PBEsol run on NbWMo₂ (space group No. 6) finished: energy of formation = -0.09 eV per atom
PBE run on InNaO (space group P4/mmm), -0.5% biaxial strain in the (001) plane finished: density of states within about 0.2 eV of the Fermi level = 0.216 states/eV per atom, energy relative to the unstrained cell = 0.231 meV/atom, mean in-plane stress, positive in tension = -0.407 GPa
rev-vdW-DF2 run on copper aluminum diselenide (CuAlSe₂) (space group No. 38), biaxially strained by +1% in the (001) plane finished: volume = 20.7 Å³ per atom [expt.: unstrained CuAlSe2 (I-42d): volume = 21.54 Å³/atom (diffraction)]
LDA run on FePtPdNi (space group No. 47) finished: density of states within about 0.2 eV of the Fermi level = 0.927 states/eV per atom, mean Fermi velocity = 3.012 10⁵ m/s, spin polarisation near the Fermi level = -54.91 %, largest spin moment on one atom = 3.120 μB
LDA run on NbSSe (space group No. 164) finished: volume = 19.7 Å³ per atom
PBEsol run on TiCr₃O₆ (space group No. 146) finished: density = 5.231 g/cm³, mean distance to the nearest neighbour = 1.948 Å, lattice constant a = 4.884 Å, lattice constant c = 13.82 Å, mean distance from the Cr site to its 6 nearest neighbours = 1.979 Å
PET-MAD-S 1.6 (machine-learned potential) run on ordered MgBr₁.₅I₀.₅ (space group No. 187) finished: energy of formation = -1.47 eV per atom
PBEsol run on CaMnCoP2 (space group I-4m2) finished: energy of formation = -0.93 eV per atom
LDA run on titanium aluminide (TiAl) (space group No. 25) (remark: doubtful: it includes the strain energy of another functional's geometry) finished: energy relative to the Pmmm order = -41.42 meV/atom
LDA run on WPI, ultrathin sheet, in-plane strain: +1.5%, biaxial (remark: doubtful) finished: density of states within about 0.2 eV of the Fermi level = 0.468 states/eV per atom
TPSS run on MgZnGeSb₂ (space group No. 187) (remark: doubtful: it includes the strain energy of another functional's geometry) finished: energy of formation = 0.03 eV per atom
LDA run on LiFeS₂ (space group No. 164), applied [0001]–[11̄00] shear of +1.8% finished: net moment = 0.24 μB per atom
CHGNet 0.3.0+D3(BJ) (machine-learned potential) run on 19H-SiC (space group P3m1), +2.25% biaxial strain in the (11-20) plane finished: energy relative to the unstrained cell = 9.816 meV/atom, mean in-plane stress, positive in tension = 6.994 GPa
PBE run on Al6PAs3Sb2 (space group P3m1) finished: density = 4.587 g/cm³, mean distance to the nearest neighbour = 2.642 Å, lattice constant a = 3.759 Å, lattice constant c = 19.56 Å, mean distance from the Al site to its first shell of neighbours = 2.701 Å
PBE run on ordered Sn₀.₅Ge₀.₅ (space group No. 25) finished: lattice constant a = 4.384 Å, lattice constant b = 4.391 Å, lattice constant c = 12.44 Å, density = 5.307 g/cm³, mean distance to the nearest neighbour = 2.659 Å, shortest distance from Sn to its first shell of neighbours = 2.684 Å
MACE-MPA-0+D3(BJ) (machine-learned potential) run on MgCdZn₂O₄ (space group No. 38), uniaxial strain ε = +1.5% along [010] finished: volume = 13.8 Å³ per atom
r²SCAN+D3(BJ) run on arsenic triiodide (AsI₃) (space group No. 148) finished: mean electron mass = 0.69 electron masses
PBEsol run on AgCuPdSn (space group No. 216), at the lattice parameters of AgCuNiSn finished: mean distance to the nearest neighbour = 2.679 Å, mean distance from the Pd site to its 8 nearest neighbours = 2.679 Å
PET-OMat-S (machine-learned potential) run on CeLaCu₄ (space group No. 216) finished: volume = 17.9 Å³ per atom
GW (G₀W₀@PBE) run on MgZnO2 (space group P3m1), +1% biaxial strain in the (0001) plane finished: calculated band gap = 3.38 eV [expt.: Mg0.5Zn0.5O (alloy): band gap = 4.5 eV (film)]
PBE+D3(BJ) run on Hf3S4Se2 (space group P-3m1) finished: lowest optical phonon at the zone centre (negative if imaginary) = 20.59 cm⁻¹
TPSS run on MgSn5O6 (space group Pm) finished: hole mass (harmonic mean over directions) = 0.820 m_e
LDA run on InGaSTe (space group No. 69), 4 GPa (remark: doubtful: the k-mesh, or the interpolation on it, may be too coarse) finished: volume = 22.4 Å³ per atom
r2SCAN run on KLaHfTiO6 (space group F-43m), at 4 GPa finished: volume = 12.5 Å³ per atom
PBEsol run on bracewellite (HCrO₂) (remark: doubtful: it includes the strain energy of another functional's geometry) finished: energy relative to the Cmcm structure = -21.25 meV/atom
r2SCAN run on InTe (space group Fm-3m) finished: lattice constant a = 6.232 Å, density = 6.653 g/cm³, mean distance to the nearest neighbour = 3.116 Å, shortest distance from Te to its first shell of neighbours = 3.116 Å, longest distance from Te to its first shell of neighbours = 3.116 Å [expt.: a = 6.18 Å (cubic rocksalt, 300 K, powder X-ray diffraction); InTe (I4/mcm): density = 6.29 g/cm³ (298 K)]
LDA+U run on LiBaLuTeO₆ (space group No. 216) finished: mean electron mass = 0.37 electron masses
EAM (force field) run on Au₅Ag₂ (space group No. 166) finished: shear modulus (Hill average) = 30.86 GPa, Young's modulus (Hill average) = 86.52 GPa, elastic constant C11 = 204.2 GPa, elastic constant C12 = 129.3 GPa, elastic constant C13 = 113.2 GPa, elastic constant C33 = 202.5 GPa
PBE+D3(BJ) run on ReWS4 (space group Pm), +3% uniaxial strain along [100] finished: lattice constant a = 5.618 Å, lattice constant b = 3.107 Å, lattice constant c = 6.254 Å, density = 7.924 g/cm³, mean distance to the nearest neighbour = 2.394 Å, shortest distance from Re to its first shell of neighbours = 2.382 Å
LDA run on sodium gallate (NaGaO₂) (space group No. 156) (remark: doubtful: the gap is so narrow that the bands may be crossed or inverted) finished: calculated smallest direct gap = 0.129 eV
PBEsol run on Ba2MnFeO6 (space group P4/mmm), +2% biaxial strain in the (001) plane (remark: doubtful) finished: energy relative to the unstrained cell = 8.111 meV/atom
HSE06 run on ordered CdS₀.₄Se₀.₆ (space group No. 119) finished: calculated smallest direct gap = 1.621 eV